{"compound": "Bi1 Ca4 O1 P1", "space_group": "#107", "system": "(100) plane strained biaxially by +0.5%", "method": "PBE", "remark": "without LO-TO splitting", "highest optical phonon frequency at Γ [cm^-1]": 357}
{"compound": "Al6 Ti1 W1", "space_group": "#123", "method": "EAM (force field)", "remark": "doubtful: it relaxed to a cell whose proportions differ from the given one's by over 8%; without LO-TO splitting", "highest optical phonon frequency at Γ [cm^-1]": 286}
{"compound": "NaCl-type BaS", "measured": "highest zone-centre phonon = 150 cm⁻¹ (infrared reflection TO mode)", "method": "LAK", "remark": "without LO-TO splitting", "highest optical phonon frequency at Γ [cm^-1]": 146}
{"compound": "hexagonal VB2", "system": "biaxially strained by -3% in the (0001) plane, cell otherwise fixed", "method": "MACE-MPA-0 (machine-learned potential)", "remark": "without LO-TO splitting", "highest optical phonon frequency at Γ [cm^-1]": 1005}